MnPd15Se32 [P1] by r²SCAN+rVV10 → energy of formation -0.3 eV/atom
HgAl2S4 [Fd-3m] by HSE06 → theoretical least direct gap 2.41 eV
Ga7AlP8 [F-43m] by r²SCAN+rVV10 → net moment 0.0 μB/atom
LaY5NiCuGe4 [P2/c] by r²SCAN (remark: the magnetic order is undecided) → net moment 0.1 μB/atom
Ra2P [I4/mmm] by r²SCAN+D4 → bulk modulus 26 GPa
TiPd2 [I4/mmm] by r²SCAN → density 9.48 g/cm³, energy above competing phases -6 meV/atom, cohesive energy 4.94 eV/atom, states at Fermi level 0.65 per eV per atom
ZrNb6Al5 [P6/mmm], (11-21)-oriented surface by r²SCAN → work function 4.1 eV
RbY2InSe4 [P2/m] by r²SCAN+rVV10 → density 4.95 g/cm³, cohesive energy 4.64 eV/atom
CdZn2BeTe4 [I-42m], (102)-oriented surface, slab: large by the study of adsorption in HSE06 (starting from r²SCAN+rVV10's structures) → adsorption energy of CO by HSE06 -0.63 eV
NaLi10Ca4NbSi4S20 [I-42m] by r²SCAN+rVV10 → energy of formation -1.5 eV/atom
CsRbSnTeS2 [C2/m] by r²SCAN+rVV10 → density 3.87 g/cm³, cohesive energy 3.30 eV/atom
BeTe [P42/mnm], H_{i} by the study of a defect (r²SCAN+rVV10, against HSE06's band edges) → defect's formation energy in mid-gap, under the growth that favours it 1.39 eV
Zn9Se8Cl2 [P-4m2], (001)-oriented surface, against: water by band alignment (HSE06, as a correction to r²SCAN+rVV10) → margin for making hydrogen at pH 7 by HSE06 -0.30 eV, margin for making oxygen at pH 7 by HSE06 1.71 eV, limiting margin for splitting neutral water by HSE06 -0.30 eV
SrIn2S4 [Cccm] by r²SCAN → energy of formation -1.3 eV/atom
ZrBi2 [Pnma], (210) surface by r²SCAN → work function 4.2 eV
WMnFeAl [F-43m], (331)-oriented surface, NSP calculation by r²SCAN → surface energy 3.6 J/m2
Cd3TeSe2 [I-4m2] by r²SCAN+rVV10 → density 5.68 g/cm³, energy above competing phases 12 meV/atom, cohesive energy 2.63 eV/atom
Pr7SBr12 [R-3] by r²SCAN+rVV10 → volume 32 Å³/atom
TiNiCu [I4mm] by r²SCAN → shear modulus 67 GPa, Young's modulus 178 GPa
Mg3(BO3)2 [Pnnm] by r²SCAN+rVV10 → volume 9 Å³/atom; vs experiment: volume 9.29 Å³/atom (diffraction)
TlBi2 [P6/mmm], (0001)-oriented surface by r²SCAN+rVV10 → work function 3.6 eV
Cr2W8N11 [Cmmm] by r²SCAN → largest atomic moment 1.52 μB, magnetisation 0.00 T, size of the spin polarisation at Fermi level 0.00 %, lead of parallel spins over the best other order -63 meV per magnetic atom
Hf2WSi2 [P4/mbm], (111)-oriented surface by r²SCAN → surface energy 2.4 J/m2
SrLa2NiS2 [Cmcm] by r²SCAN → theoretical band gap 0.0 eV